Computed values

formula; symmetry; case; functional; remark; result; experimental value
Li2Sb2Se3S; P1; -; DFT (PBEsol); -; avg. distance from Se to its 6 NNs 2.813 Å; -
aluminum(311) slab; Fm-3m; 6.1 Å thick film; WC; -; vacuum work function 4.2 eV; Al (Fm-3m): work function 4.28 eV (clean metal electrode)
Si4C3Ge; I-42m; nitrogen dopant on a carbon site (site 1 of 2), substitution level 1/12; DFT (PBE); -; "unit-cell edge length a 4.720 Å; c-axis length 9.175 Å; doped-site bond distance d_avg, averaged over the 4 nearest neighbours 1.994 Å; per-atom volume change ΔV/V_0 -0.568 %"; -
InAl4P3As2(010) slab; Cm; 4.0 Å thick film; PBE+D3(BJ); doubtful: it includes the strain energy of another functional's geometry; surface energy 0.8 J m⁻²; -
hafnium germanate(001) slab; P2/c; 4.9 Å thick film; HSEsol; -; conduction band minimum below the vacuum level 2.7 eV; -
In2AlAs3(010) slab; Cc; 19.2 Å thick film; DFT (PBEsol); -; IP 4.9 eV; -
sodium thallide(001) slab; Fd-3m; 17.3 Å thick film; r2SCAN+SOC; -; vacuum work function 3.0 eV; -
ScCuSTe; Pmm2; zirconium dopant on a scandium site, substitution level 1/8; r2SCAN meta-GGA; -; "unit-cell edge length a 4.011 Å; lattice parameter b 4.814 Å; c-axis length 4.492 Å; doped-site bond distance d_avg, averaged over the 2 nearest neighbours 2.453 Å; per-atom volume change ΔV/V_0 -0.184 %"; -
MoSeTe; P-6m2; Br substituting for Se, 1 in 8; optB88-vdW; doubtful: the moment doesn't fit the electron count, so bands are partly filled on this k-mesh; "net magnetic moment of the simulation cell (spin only) 0.556 μB; highest spin magnetic moment among all atomic sites 0.214 μB"; -
La2ScAlO6; R-3; -; DFT (PBEsol); -; "unit-cell edge length a 5.556 Å; c-axis length 13.36 Å; ρ_calc 6.215 g/cm3; ⟨d_NN⟩ 2.026 Å; shortest interatomic distance 1.913 Å"; -
NaAuTe(11-20) slab; P63/mmc; 7.1 Å thick film; MS2; -; conduction band minimum below the vacuum level 3.6 eV; -
MoSiC2(11-20) slab; R3m; 6.2 Å thick film; DFT (PBEsol); -; vacuum work function 4.5 eV; -
ordered ZnS0.5Se0.5; R3m; -; HSE06@PBE; -; theoretical E_gap 2.4 eV; -
Pd2Pt4Ge3; Amm2; -; DFT (PBE); doubtful: the cell and its end members may not have kept one structure; mixing energy relative to Pt2Ge and Pd2Ge in the P-62m structure -31.20 meV per atom; -
CuPt-ordered In2AsSb; R3m; (11-20) surface, 8.8 Å film; vdW-DF-C09; -; theoretical smallest valence-to-conduction band gap at the same k-point 0.877 eV; InAs0.50Sb0.50 (alloy, zinc blende, F-43m): band gap 0.11 eV (film, 5 K, magneto-infrared transmission)
ordered CdS0.25Se0.75; Cm; -; DFT-LDA; -; "unit-cell edge length a 15.56 Å; lattice parameter b 4.211 Å; c-axis length 7.288 Å; β angle of the conventional unit cell 117.9 deg"; -